{"formula": "GaAl6BAs8", "sg": "P-42m", "xc": "PET-OMAD-S (machine-learned potential)", "formation energy per atom [eV atom⁻¹]": -0.30}
{"formula": "LaFeO3", "sg": "Pm-3m", "xc": "PBEsol", "formation energy per atom [eV atom⁻¹]": -2.50, "lab value": "LaFeO3 (Pnma): formation enthalpy = -1351 kJ/mol (compiled experimental thermochemistry)"}
{"formula": "TiHf2NbO8", "sg": "Cmm2", "xc": "LDA", "formation energy per atom [eV atom⁻¹]": -3.54}
{"formula": "InGa2Al3N6", "sg": "Cm", "xc": "MACE-MPA-0 (machine-learned potential)", "formation energy per atom [eV atom⁻¹]": -0.90}
{"formula": "SnGeS2", "sg": "P4/mmm", "xc": "MACE-MPA-0 (machine-learned potential)", "formation energy per atom [eV atom⁻¹]": -0.27}
{"formula": "YScAl2N4", "sg": "Cm", "xc": "r²SCAN", "formation energy per atom [eV atom⁻¹]": -1.57}
{"formula": "K6NI3", "sg": "Fm-3m", "xc": "PET-MAD-S 1.6 (machine-learned potential)", "formation energy per atom [eV atom⁻¹]": -0.93}
{"formula": "Pb6SnS7", "sg": "R-3", "xc": "PW91", "remark": "doubtful: it includes the strain energy of another functional's geometry", "formation energy per atom [eV atom⁻¹]": -0.54}
{"formula": "Zr3TiGaAl3", "sg": "Pm", "xc": "r²SCAN+D3(BJ)", "formation energy per atom [eV atom⁻¹]": -0.49}
{"formula": "Sn3SeTe2", "sg": "P-3m1", "xc": "rSCAN", "remark": "doubtful: it includes the strain energy of another functional's geometry", "formation energy per atom [eV atom⁻¹]": -0.29}
{"formula": "AlB5N6", "sg": "P-6m2", "xc": "PET-OMAD-S (machine-learned potential)", "remark": "doubtful: it includes the strain energy of another functional's geometry", "formation energy per atom [eV atom⁻¹]": -0.81}
{"formula": "CdSiSe2", "sg": "P-6m2", "xc": "rev-vdW-DF2", "formation energy per atom [eV atom⁻¹]": -0.03}